First-principles data

Q: What does HSE06 hybrid DFT give for a (11-20)-oriented surface of ordered Sc0.5Al0.5N in P3m1 (10.0 Å thick film)?
A: The electron affinity χ is 1.7 eV.

Q: What does HSE06@PBE give for a sheet of Sb4SSe3Te2 in Cm (2 layers) (remark: doubtful)?
A: The electron affinity χ is 5.2 eV.

Task: estimate the r2SCAN meta-GGA result for a (110)-oriented surface of 3C-SiC (9.3 Å layer with hydrogen surface passivation).
Answer: electron affinity χ 2.9 eV

Task: estimate the r2SCAN meta-GGA result for the (001) surface of CsI in Fm-3m (15.3 Å film).
Answer: electron affinity χ 1.1 eV
Experiment gives CsI (Pm-3m) an electron affinity of 0.1 eV.

Task: estimate the DFT (PBEsol) result for a (11-20)-oriented surface of ordered Ga0.5Al0.5As in P3m1 (4.0 Å thick film).
Answer: electron affinity χ 3.8 eV

Q: What does PBE+D3(BJ) give for a free-standing 2D crystal of ordered Hf0.6Zr0.4S2 in C2/m (2 monolayers)?
A: The electron affinity χ is 5.3 eV.

Q: What does DFT (PBEsol) give for a (11-20)-oriented surface of ordered In0.5Ga0.5N in P3m1 (6.6 Å thick film)?
A: The electron affinity χ is 4.5 eV.

Q: What does TPSS give for a free-standing 2D crystal of LaBiO2I2 (remark: doubtful)?
A: The electron affinity χ is 4.8 eV.

Q: What does DFT (PBE) give for the (11-20) surface of Ge2SiC in P3m1 (8.7 Å film)?
A: The electron affinity χ is 4.5 eV.

Q: What does HSE06@PBE give for a free-standing 2D crystal of CdCl2 in R-3m (2 monolayers)?
A: The electron affinity χ is 3.8 eV.

Q: What does PBE0@PBE give for a (11-20)-oriented surface of Tl3Cl2I in P-6m2 (9.2 Å thick film)?
A: The electron affinity χ is 2.2 eV.

Task: estimate the DFT (PBEsol) result for a (100)-oriented surface of rutile HfO2 in P42/mnm (4.8 Å thick film).
Answer: electron affinity χ 3.3 eV
When HfO2 (phase not stated) is measured, the electron affinity is 2.7 eV.

Task: estimate the r2SCAN+rVV10 result for the (001) surface of SrZrO3 in Pnma (5.8 Å film).
Answer: electron affinity χ 1.8 eV

Task: estimate the HSE06@PBE result for a (110)-oriented surface of zincblende ZnSe (14.2 Å thick film).
Answer: electron affinity χ 3.8 eV
Experiment gives it an electron affinity of 4.12 eV ((110) face, photoemission ionisation energy minus band gap).

Q: What does DFT-LDA give for a (110)-oriented surface of zincblende ZnS in F-43m (11.4 Å thick film)?
A: The electron affinity χ is 4.0 eV.
Measurements on it find an electron affinity of 3.8 eV ((110) face, photoemission ionisation energy minus band gap).

Task: estimate the DFT-LDA result for a (101)-oriented surface of ThCr2Si2-type BaRu2As2 (3.9 Å thick film).
Answer: electron affinity χ 4.5 eV

Q: What does DFT-LDA give for a free-standing 2D crystal of HfZr2Se6 in R-3 (1-layer)?
A: The electron affinity χ is 5.3 eV.

Task: estimate the DFT-LDA result for a (001)-oriented surface of TiO2(B) in C2/m (12.7 Å thick film).
Answer: electron affinity χ 4.9 eV
When TiO2 (rutile, P42/mnm) is measured, the electron affinity is 4 eV (single crystal, vacuum-reduced n-type, derived using Au work function 4.9 eV, Au Schottky barrier height).

Task: estimate the HSE06 hybrid DFT result for a (11-20)-oriented surface of SnGeSTe in R3m (4.2 Å thick film).
Answer: electron affinity χ 3.6 eV

Task: estimate the DFT (PBEsol) result for a (11-20)-oriented surface of SrSnSe2 in R-3m (4.4 Å thick film).
Answer: electron affinity χ 2.5 eV

Task: estimate the r2SCAN meta-GGA result for a (010)-oriented surface of Si2N2O in Cmc21 (5.5 Å thick film).
Answer: electron affinity χ 3.4 eV

Q: What does DFT (PBE) give for a (11-20)-oriented surface of ordered CdSe0.5Te0.5 in P3m1 (6.8 Å thick film)?
A: The electron affinity χ is 4.0 eV.

Q: What does DFT (PBEsol) give for a (11-20)-oriented surface of In4AlP3As2 in R3m (6.2 Å thick film)?
A: The electron affinity χ is 4.7 eV.

Task: estimate the DFT (PBEsol) result for a (11-20)-oriented surface of LiScTe2 in R3m (4.6 Å thick film).
Answer: electron affinity χ 4.0 eV

Task: estimate the DFT (PBE) result for a free-standing 2D crystal of GeBiInTe4 in R3m (1-layer) (remark: doubtful).
Answer: electron affinity χ 4.6 eV

Q: What does AM05 give for a (11-20)-oriented surface of SnGe2Se3 in P3m1 (4.0 Å thick film)?
A: The electron affinity χ is 3.7 eV.

Task: estimate the r2SCAN meta-GGA result for a (100)-oriented surface of ordered In0.8Ga0.2Sb in I-4m2 (7.0 Å thick film).
Answer: electron affinity χ 4.4 eV

Task: estimate the DFT (PBEsol) result for a (101)-oriented surface of ordered Ba0.5Sr0.5Cl2 in P4/mmm (8.2 Å thick film).
Answer: electron affinity χ 1.9 eV

Q: What does DFT-LDA give for a (010)-oriented surface of InGa2As3 in Imm2 (18.3 Å thick film)?
A: The electron affinity χ is 4.5 eV.

Q: What does r2SCAN meta-GGA give for the (11-20) surface of SnGe3 in R3m (4.2 Å film, hydrogen-capped)?
A: The electron affinity χ is 3.1 eV.

Q: What does HSE06@PBE give for a (11-20)-oriented surface of rhombohedral GeTe (12.5 Å thick film)?
A: The electron affinity χ is 3.9 eV.
Measurements on GeTe (R3m) find an electron affinity of 4.2 eV (2e+20 carriers per cm³, from Al-Al2O3-GeTe junction, tunnelling).

Q: What does HSE06@PBE give for a free-standing 2D crystal of ordered AlSe0.5S0.5 in P-3m1 (3 monolayers) (remark: doubtful)?
A: The electron affinity χ is 3.9 eV.